First-principles data

## K₃RbCr₂O₈ (potassium rubidium chromium oxide) [No. 164]
DFT (PBE) results
remark: doubtful; without LO-TO splitting
highest optical phonon frequency at Γ: 948 cm⁻¹

## GeS [No. 160]
DFT (PBEsol) results
atomic volume: 19.3 Å^3/atom
lab value: GeS (Pnma): volume 20.54 Å³/atom (diffraction)

## Al8As7Sb [Pm], +2% biaxial strain in the (001) plane
HSE06@PBE results
calculated minimum direct energy gap: 1.877 eV

## Cr₄GaInC₂ (chromium gallium indium carbide) [No. 187]
DFT-LDA results
density of states within about 0.2 eV of the Fermi energy: 0.904 states/eV per atom